[r2SCAN] Sm2Zr3F16 (space group P422): volume = 13 Å³ per atom
[r2SCAN] Be3CuNb2 (space group R-3m): volume = 12 Å³ per atom
[r2SCAN] SnPbS2 (space group R-3m): volume = 26 Å³ per atom
[r2SCAN+rVV10] In2TeCl6 (space group Fm-3m): volume = 28 Å³ per atom
[r2SCAN] L11 AgPt (space group R-3m): volume = 16 Å³ per atom
[r2SCAN+rVV10] Cs3VTe2S2 (space group Fmm2): volume = 41 Å³ per atom
[r2SCAN] AlGa2Ni3 (space group P6/mmm): volume = 14 Å³ per atom
[r2SCAN] WTi2 (space group P-3m1): volume = 16 Å³ per atom
[r2SCAN+rVV10] Pt3Rb2Te4 (space group Fmmm): volume = 31 Å³ per atom
[r2SCAN] SnSbTe (space group P-3m1): volume = 34 Å³ per atom
[r2SCAN] tripotassium orthovanadate (space group I-42m): volume = 18 Å³ per atom; vs lab value: volume 17.82 Å³/atom (diffraction)
[r2SCAN] SnInCu4 (space group F-43m): volume = 15 Å³ per atom
[PBEsol] Hf2NCl2 (space group P-3m1): volume = 18 Å³ per atom
[r2SCAN] Cd2LiSbTe (space group P-4m2): volume = 29 Å³ per atom
[r2SCAN] Sr2Ta2O7 (space group Cmc21): volume = 14 Å³ per atom; vs lab value: volume 13.84 Å³/atom (diffraction)
[r2SCAN] CaTlF3 (space group Pnma): volume = 17 Å³ per atom